Within r2SCAN, at 300 K with vibrations, K6Mg3As4S12 in I-43d is found to have a mean atomic volume at T = 300 K (r²SCAN, lattice vibrations included) of 28.76 Å³ per atom.
InAl4N5 in P21 was studied in r2SCAN+rVV10, at 300 K with vibrations, where its mean atomic volume at T = 300 K (r²SCAN, lattice vibrations included) equals 11.33 Å³ per atom.
Within r2SCAN, at 300 K with vibrations, AlAsO4 in I4_1md, no. 109 is found to have a mean atomic volume at T = 300 K (r²SCAN, lattice vibrations included) of 9.07 Å³ per atom. When AlAsO4 (P3121) is measured, the volume is 13.68 Å³/atom (diffraction).
MoS2 in P63/mmc was studied in r2SCAN+rVV10, at 300 K with vibrations, where its mean atomic volume at T = 300 K (r²SCAN, lattice vibrations included) equals 18.22 Å³ per atom. In the lab, it shows a volume of 17.73 Å³/atom (diffraction).